Calculated properties

Crystal	Space group	Case	Theory	Remark	Volume [Å³ per atom]	lab value
N11Si6Y3	P4bm, no. 100	at a pressure of 3 GPa	MACE-MPA-0+D3(BJ) (machine-learned potential)	-	11.5	-
ordered SnS1.5Se0.5	P21/m, no. 11	-	PET-OMat-S+D3(BJ) (machine-learned potential)	-	23.6	-
Co3Te4	Fd-3m	+1% biaxial strain in the (001) plane	DFT (PBE)	-	21.2	-
germanium	P43212, no. 96	-	GFN1-xTB (tight binding)	-	22.4	volume = 20.45 Å³/atom (diffraction)
zinc gallium telluride	Ama2, no. 40	-	PET-OMat-S (machine-learned potential)	-	31.8	-
AuGaIN	R3m, no. 160	-	DFT-LDA	doubtful: it relaxed to a cell whose proportions differ from the given one's by over 8%	19.2	-
Pt-Ni-Al compound PtNi3Al4	R3, no. 146	-	DFT (PBEsol)	-	12.7	-
CuAu-type In0.5Ga0.5As	-	-1.5% (001) biaxial strain	DFT (PBE)	-	26.2	-